First-principles data

Formula, Space group, Case, lab value, Method, Atomic volume [Å³ per atom]
chalcopyrite-type NaPN2, -, -, volume 10.78 Å³/atom (diffraction), r²SCAN, 11
Ca3Cu2Zn2P4, P-3m1, -1.5% uniaxial strain parallel to [0001], unstrained Ca3Cu2Zn2P4 (P-3m1): volume 18.71 Å³/atom (diffraction), MN15, 18
Al7As5Sb2, R3m, at 1.5 GPa, -, PET-OMat-S (machine-learned potential), 25
SrNiTeO6, P312, +2.4% (0001) biaxial strain, -, r²SCAN, 14
Ba2Cu3S5, Cmmm, -, -, r²SCAN, 24
HfTaV2C4, Cmmm, -, -, PBEsol, 10
In5PSb4, R3m, -3% biaxial strain in the (0001) plane, -, MACE-MPA-0 (machine-learned potential), 33
Cd4Zn3S6Se, R3m, +1% biaxial strain in the (0001) plane, -, r²SCAN, 24